* pseudo-hollandite Cr$_5$TlSe$_8$: PBE0 net moment 1.07 μB per atom
* NiLa$_3$ in Pnma, No. 62: r2SCAN+D3 net moment 0.00 μB per atom
* MgCu2-type Pt$_2$Tm: optB88-vdW (remark: 4f moments left out) net moment 0.00 μB per atom
* cadmium ferrite (CdFe$_2$O$_4$): BEEF-vdW (remark: in its own antiferromagnetic order) net moment 0.00 μB per atom
* A15 PbNb$_3$ in Pm-3n, No. 223: vdW-DF2 net moment 0.00 μB per atom
* Heusler AlTiCo$_2$: B3LYP (remark: in its own antiferromagnetic order) net moment 0.00 μB per atom [experimental value: saturation moment per atom 0.185 μB]
* Os$_2$RbO$_6$ beta-pyrochlore: RPBE net moment 0.00 μB per atom
* barium nickel tetrafluoride in Cmc2$_1$, No. 36: r2SCAN+D3 (remark: in its own antiferromagnetic order) net moment 0.00 μB per atom